First-principles data

A (001) film of Ag2In (about 12 Å thick ({0001} on the underlying hexagonal axes), with Sn for the outermost In) was studied in HSE06, where its density of states within about 0.2 eV of the Fermi level equals 0.291 states/eV per atom.
NiPS(100) [Pca2₁] (10.9 Å slab) was studied in HSE06, where its density of states within about 0.2 eV of the Fermi level equals 0.206 states/eV per atom.
A (110) film of Ba2Zn (about 12 Å thick, with Sr for the outermost Ba) was studied in r2SCAN, where its density of states within about 0.2 eV of the Fermi level equals 0.955 states/eV per atom.
CuFePt [Imm2] was studied in r2SCAN, where its density of states within about 0.2 eV of the Fermi level equals 0.470 states/eV per atom, its mean Fermi velocity equals 5.470 10⁵ m/s, its spin polarisation near the Fermi level equals -41.56 % and its largest spin moment on one atom equals 3.158 μB.
Within PBEsol, AgIn₄La₅(110) [P4/mmm] (5.2 Å slab) is found to have a density of states within about 0.2 eV of the Fermi level of 1.164 states/eV per atom.
Within GAM, ordered Zr₀.₅Ti₀.₅B₂(11-20) [P6/mmm] (7.7 Å slab) is found to have a density of states within about 0.2 eV of the Fermi level of 0.453 states/eV per atom.
S₂Se₂V₅(001) [C2/m] (19.3 Å slab) was studied in r2SCAN+D3(BJ), where its density of states within about 0.2 eV of the Fermi level equals 0.779 states/eV per atom.
Within rev-vdW-DF2, a sheet of HgTlF6 [P-1] (1 layer) (remark: doubtful: the average over energy may be far from the value at the Fermi level itself, and can even change the other way) is found to have a density of states within about 0.2 eV of the Fermi level of 0.569 states/eV per atom.
Ni₃Sb(100) [I4/mmm] (9.2 Å slab) was studied in EV93, where its density of states within about 0.2 eV of the Fermi level equals 1.204 states/eV per atom.
AlFe₅Ti₄(110) [P4/mmm] (4.1 Å slab) was studied in PBEsol (remark: doubtful), where its density of states within about 0.2 eV of the Fermi level equals 1.309 states/eV per atom, its spin polarisation near the Fermi level equals -48.77 % and its largest spin moment on one atom equals 1.670 μB.
Within PBEsol, TiRh2Al3 [P4/mmm] is found to have a density of states within about 0.2 eV of the Fermi level of 0.411 states/eV per atom, a shear modulus (Hill average) of 90.84 GPa, a Young's modulus (Hill average) of 230.4 GPa, an elastic constant C11 of 293.5 GPa, an elastic constant C12 of 92.52 GPa and an elastic constant C13 of 131.2 GPa.
Within PBEsol, tetragonal CoO₆Sr₂W (remark: not the ground state) is found to have a density of states within about 0.2 eV of the Fermi level of 0.458 states/eV per atom, a spin polarisation near the Fermi level of -99.33 % and a largest spin moment on one atom of 2.562 μB. As measured, CoO6Sr2W (P21/c) has an ordered moment of 2.35 μB (powder, for Co, 4 K, neutron diffraction).